crystal	space group	system	experiment	functional	V/N [Å³ per atom]
H9 N5 O17	P63, no. 173	-	-	r²SCAN+rVV10	10
In1 P2 Tl1	I-42d, no. 122	-	-	r²SCAN	27
Al5 O6	P21/m, no. 11	-	-	r²SCAN	11
Co2 Ga4 O9	C2/m, no. 12	-	-	r²SCAN+U	10
ZrOS	P213	-	volume 15.40 Å³/atom (diffraction)	r²SCAN	16
Nb3Sb4Te3	Im-3m	-	-	r²SCAN+rVV10	24
O5 Sc2 Si1	P21/c, no. 14	-	-	r²SCAN	11
PtCu2Be8Zn	P-4m2	-	-	r²SCAN	9
Cs3Zn3BiP2	Cmcm	-	-	LAK	33
Ir7Pd3	P-6m2	no spin	-	r²SCAN	14
Mg1 Rb2 S4 Si1	I-42m, no. 121	-	-	r²SCAN+rVV10	25
Mn2 N9 Ni2 Th5	Immm, no. 71	-	-	r²SCAN+rVV10	13
Au1 Te2 Tl1	Cmcm, no. 63	-	-	HSE	39
Nb2Mo2Al	R-3m	-	-	r²SCAN	17
B7 C1 Mn2 Y2	Pmc21, no. 26	-	-	r²SCAN	10
Mn2FeGaAl2	C2/m	-	-	r²SCAN	14